Simulation summary

formula & space group & system & theory & remark & result & lab value \\
\hline
CaZrPt6 & P4/mmm & Sc substituting for Zr, 1 in 4 & PBE & doubtful & density of states within about 0.4 eV of the Fermi level 0.671 states/eV per atom & - \\
hexagonal WC & P$\bar{6}$m2 & neutral O interstitial (O$_{i}$), cell size N$_{atoms}$ = 36 & PBEsol & doubtful: the average over energy may be far from the value at the Fermi level itself, and can even change the other way & density of states within about 0.4 eV of the Fermi level 0.163 states/eV per atom & - \\
SnHfNb2S8 & P3m1 & neutral Nb interstitial, 48-atom cell & PBE+D3(BJ) & - & density of states within about 0.4 eV of the Fermi level 0.359 states/eV per atom & - \\
MoH & P42/mmc & - & r2SCAN & - & density of states within about 0.4 eV of the Fermi level 0.521 states/eV per atom & - \\
AuMnSn & F-43m & - & PBEsol & - & density of states within about 0.4 eV of the Fermi level 0.285 states/eV per atom; spin polarisation near the Fermi level 40.58 %; largest spin moment on one atom 3.823 μB & ordered moment = 3.8 μB (for Mn) \\
rhombohedral Ni$_2$AgSn & R$\bar{3}$m & Cu substitutional on Ag (CuAg), doped with 25% copper and biaxially strained by +1.6% in the (111) plane & r2SCAN & - & density of states within about 0.4 eV of the Fermi level 0.579 states/eV per atom & - \\
tetragonal ZrN & I4/mmm & neutral native N interstitial (N$_{i}$), biaxial ε$_∥$ = -0.75% on (001), 32 atoms/cell & PBE & - & density of states within about 0.4 eV of the Fermi level 0.315 states/eV per atom & - \\
tetragonal GeSi$_2$C$_2$Sn & I$\bar{4}$m2 & - & PBEsol & - & density of states within about 0.4 eV of the Fermi level 0.167 states/eV per atom & - \\
trigonal BaCaMg$_8$Y$_2$ & P3m1 & - & WC & - & density of states within about 0.4 eV of the Fermi level 0.879 states/eV per atom; energy of mixing from CaMg4Y and BaMg4Y in the P-6m2 structure 2.667 meV/atom & - \\
rhombohedral LiHg & R$\bar{3}$m & neutral Hg vacancy (VHg), cell size N$_{atoms}$ = 32 & PBEsol & - & density of states within about 0.4 eV of the Fermi level 0.334 states/eV per atom & - \\
trigonal Ga$_4$N$_2$PAs & P3m1 & Cd substitutional on Ga (CdGa) (next to 4 N), Cd doping level: 6.25% & rSCAN & doubtful & density of states within about 0.4 eV of the Fermi level 0.070 states/eV per atom & - \\
In2BiF & P4/nmm & Se substituting for Bi, 12.5% Se & PBE+D3 & - & density of states within about 0.4 eV of the Fermi level 0.281 states/eV per atom & - \\